DFT results

We ran r2SCAN meta-GGA on B1 Co6 Si2 [P6̄2m] and found that its mean imaginary relative permittivity ε″ due to interband transitions in the 800–2500 nm range is 39.4, its ⟨σ_abs⟩/V over the 700–1350 nm band for a small sphere in H₂O is 4.8 μm² per μm³ and its ⟨σ_abs⟩/V over the 400–700 nm band for a small sphere in H₂O is 14.6 μm² per μm³.
We ran r2SCAN+rVV10 on Mg4 Na1 P3 [R3̄m] and found that its magnetic moment is 0.00 μ_B/atom.
We ran linear response in r2SCAN on Ga1 Nd4 Pd3 [Pmm2] and found that its electron-phonon coupling constant λ is 0.55.
When Co1 S6 Ti3 [R3̄] is calculated with r2SCAN meta-GGA, the ρ is 3.82 g cm⁻³, the signed distance to the hull of all other phases (positive above) is -5 meV per atom, the cohesion energy is 5.06 eV per atom and the total density of states (TDOS) at EF is 0.39 per eV per atom.
When a (221) slab of B2 ScPt [Pm3̄m] is calculated with DFT (PBEsol), the electron work function is 3.44 eV.
We ran r2SCAN meta-GGA on Nb3Rh7 [C2/m] and found that its V/N is 14.8 Å^3/atom.
When B1 Nb5 Si3 [P6₃/mcm] is calculated with r2SCAN meta-GGA, the modulus of rigidity is 136 GPa and the modulus of elasticity in tension is 337 GPa.
When Al1 Ge1 O3 [P3̄1m] (start: r²SCAN) is calculated with G₀W₀@r2SCAN, the minimum over k of Ec(k) − Ev(k) in r2SCAN-based G0W0 is 6.24 eV and the Eg,dir − Eg (G0W0 on r2SCAN) is 0.00 eV.
We ran r2SCAN+rVV10 on As1 P2 Sr3 [P6̄2m] and found that its bulk modulus is 48 GPa.
We ran r2SCAN meta-GGA on Pd4 Ti3 Zn4 [Immm] and found that its calculated energy gap is 0.00 eV.
When Dy4Tl5 [P63/mcm] is calculated with r2SCAN+rVV10 (remark: with spin-orbit coupling), the signed distance to the hull of all other phases (positive above) is 31 meV per atom.
We ran r2SCAN+rVV10 on the (111) surface of double perovskite LiBa2ReO6 [Fm-3m] and found that its E_surf is 0.82 J/m².
When Zr3Ir [I-42m] is calculated with r2SCAN meta-GGA, the V/N is 20.8 Å^3/atom. In the lab, it shows a volume of 20.59 Å³/atom (diffraction).
We ran r2SCAN+rVV10 on HgCd2S3 [Cmc21] (temperature: 300) and found that its phonon thermal conductivity κph in the direction where it is highest, from the Boltzmann equation with r2SCAN at 300 K is 1.44 W/(m K), its isotropic average of the lattice thermal conductivity tensor at 300 K without isotopic disorder (phonon Boltzmann equation, r2SCAN meta-GGA) is 1.25 W/(m K), its relative weight of four-phonon processes in the scattering of heat-conducting phonons at 300 K (r2SCAN Boltzmann transport) is 32.0 %, its phonon mean free path at 50% cumulative lattice thermal conductivity at 300 K (BTE, r2SCAN) is 9.9 nm, its BTE-calculated LTC along the a axis at 300 K using r2SCAN is 1.14 W/(m K) and its κL along b at 300 K (r2SCAN, phonon BTE) is 1.15 W/(m K).
We ran r2SCAN meta-GGA on Ba3Ti3O6(BO3)2 [P31m] and found that its bulk modulus is 120 GPa.
When Ti2W2C3 [R-3m] is calculated with r2SCAN meta-GGA, the formation energy per atom is -0.64 eV per atom.
When a (010) slab of Au1 Mg2 Sr1 [Cmcm] is calculated with r2SCAN meta-GGA, the electron work function is 2.48 eV.
When Hf₃AlC₂ MAX phase is calculated with r2SCAN meta-GGA, the phonon-limited resistivity at 300 K along the most conductive direction (r2SCAN) is 14.96 μΩ cm.
We ran strained cells' levels (r2SCAN, without spin-orbit coupling) on Ge1 Li2 Te4 Tl2 [Ibam] (temperature: 600, bands: hse06, carriers: electrons, doping: 19) and found that its electron deformation potential is 1.5 eV.
When cubic barium metastannate is calculated with r2SCAN with the gap of HSE06, with independent particles, the largest principal refractive index at 450 nm is 2.13.
We ran HSE06 hybrid DFT on ordered In₀.₅Al₀.₅N [Pna2₁] and found that its calculated energy gap is 2.81 eV. Experimentally, In0.5Al0.5N (alloy, wurtzite, P63mc) has an optical gap of 2.56 eV (film, sputtered on sapphire, degenerate n-type 10^20-10^21 cm-3, Burstein-Moss shifted).
When Li4Ca3 [P-6m2] is calculated with vdW-DF-cx, the calculated energy gap is 0.00 eV.
When dirhodium trioxide(II) is calculated with r2SCAN meta-GGA, the r2SCAN high-frequency relative permittivity is 14.79.
We ran r2SCAN meta-GGA on Ag1 P1 Sr1 [P6₃/mmc] and found that its ρ is 5.38 g cm⁻³, its signed distance to the hull of all other phases (positive above) is -56 meV per atom and its cohesion energy is 3.58 eV per atom.
We ran r2SCAN meta-GGA on Li2 Mn1 Se4 Sn1 [I4̄] and found that its site magnetic moment (max.) is 4.29 μB, its Js is 0.00 T and its energy by which FM order is favored over the best competing order is -6 meV per magnetic atom.
When N1 Zn1 Zr2 [Cmcm] is calculated with Meep, on r2SCAN, the wire-grid polarisation extinction ratio for 248 nm light is 31.7 dB and the 248 nm transmittance as a wire-grid polarizer is 44 %.
When In4 Li1 Zr3 [I4/mmm] is calculated with r2SCAN+rVV10 (remark: the magnetic order is undecided), the magnetic moment is 0.07 μ_B/atom.
When Ga1 Ni1 Ta4 [P4/mcc] is calculated with Ziman's formula (on r2SCAN's electron-phonon coupling, with PBEsol's spin-orbit correction), the r2SCAN phonon-limited temperature coefficient of resistivity α at 300 K with any correction for spin-orbit coupling is 0.357 % per K.
We ran r2SCAN meta-GGA on Ca3Pt7Si4 [C2/m] and found that its V/N is 16.9 Å^3/atom.
When a (121̄) slab of Li1 O4 Si1 Y1 [P2₁/c] is calculated with r2SCAN meta-GGA, the E_surf is 0.95 J/m².
We ran r2SCAN meta-GGA on CaNiGa4 [Cmcm] and found that its magnetic moment is 0.00 μ_B/atom.
We ran r2SCAN meta-GGA on Cu1 Mg2 [Fddd] and found that its V/N is 17.7 Å^3/atom. Measurements on Cu1 Mg2 (Fddd) find a volume of 18.22 Å³/atom (diffraction).